Computed values

| formula | space group | case | measured | method | remark | result |
|---|---|---|---|---|---|---|
| zirconium trisulphide | P2₁/m, No. 11 | Co dopant on a Zr site (CoZr), 1 in 8 | - | optPBE-vdW | - | ΔE_sub 5.74 eV |
| TiPt₄Pd₃Si₈ | Pm, No. 6 | neutral Si vacancy (VSi) (site 7 of 8), 32-atom cell, from the pure elements | - | DFT-LDA | doubtful: it includes the strain energy of another functional's geometry | E_form 1.97 eV |
| (100)-oriented FePd₂Ni₆ surface | C2/m, No. 12 | 10.2 Å film | - | PET-OMat-S (machine-learned potential) | - | surface energy per unit area 2.38 J m⁻² |
| yttrium orthotantalate | Pmn2₁, No. 31 | - | YTaO4 (C2/c): band gap 5.0 eV (transmittance) | r2SCAN+rVV10 | - | theoretical smallest valence-to-conduction band gap at the same k-point 3.592 eV |